DFT results

1. La3Y3Zn3AlTl2 (space group Imm2): r2SCAN+SOC electronic density of states near the Fermi level (within about 0.4 eV) 0.695 states/eV per atom
2. Sr2Ru4Si2AsP (space group Amm2), ε_[010] = -3%, uniaxial: HSE06 (remark: doubtful) ΔE vs. the undeformed cell 14.58 meV per atom
3. Ti2TaNi (space group P4/mmm): OFR2 electronic density of states near the Fermi level (within about 0.2 eV) 0.853 states/eV per atom, average vF 2.567 10⁵ m/s
4. Sr2ScTaO6 (space group I4/m): MACE-MPA-0 (machine-learned potential) atomic volume 13.5 Å3/atom
5. Y2GaAl (space group P4/mmm): HSE12s computed band gap 0.00 eV
6. Ag7Si (space group Fm-3m): HSE06 formation energy from the elements 0.11 eV atom⁻¹
7. 8H-carborundum, (0001) biaxial strain, ε = +1%: r2SCAN ΔE vs. the undeformed cell 3.859 meV per atom, half-trace of the in-plane stress tensor (compression negative) 5.976 GPa
8. In3GaAs3Sb (space group Cm): r2SCAN atomic volume 28.6 Å3/atom
9. GaAl3N4 (space group R3m), in the unit cell of InAl3N4: r2SCAN mean nearest-neighbour distance 1.954 Å, mean bond length between the Ga site and its 4 nearest neighbours 1.991 Å
10. Rh2Ga2Ge (space group P-3m1): PBEsol ρλ perpendicular to the c-axis 8.692 10⁻¹⁶ Ω m², out-of-plane (c-axis) ρλ product 12.87 10⁻¹⁶ Ω m², Voigt-Reuss-Hill Poisson ratio ν_VRH 0.362, longitudinal wave velocity of the polycrystalline aggregate 4.967 km s⁻¹, polycrystalline transverse sound velocity 2.309 km s⁻¹, Debye temperature from elastic wave velocities 311.3 K
11. NiAs-type AuSn: HSE06 (remark: doubtful: it includes the strain energy of another functional's geometry) formation energy from the elements -0.14 eV atom⁻¹; vs observed: formation enthalpy = -30.5 kJ/mol (at 273 K, by metal solution calorimetry)
12. MgCu2SiS2Se2 (space group Fmm2): HSE06 (remark: without LO-TO splitting) top zone-centre optical mode 482 cm-1
13. Na2MoBr6 (space group R-3), -4.5% uniaxial strain along [11-20], other dimensions held: r2SCAN+rVV10 electronic density of states near the Fermi level (within about 0.2 eV) 0.392 states/eV per atom, spin polarisation in the vicinity of the Fermi level 100 %, largest atomic spin magnetic moment 1.680 Bohr magnetons, ΔE vs. the undeformed cell 6.583 meV per atom, uniaxial normal stress (compression negative) -1.677 GPa
14. AgGaTeS (space group I212121): r2SCAN+D3(BJ) (remark: doubtful: it includes the strain energy of another functional's geometry) ΔE_mix vs. I-42d AgGaS2 and I-42d AgGaTe2 33.37 meV per atom
15. RhPt2Cd (space group C2/m): vdW-DF2 electronic density of states near the Fermi level (within about 0.4 eV) 1.034 states/eV per atom
16. HfTeSe2S2 (space group P-1): SCAN (remark: doubtful: it includes the strain energy of another functional's geometry) formation energy from the elements -0.81 eV atom⁻¹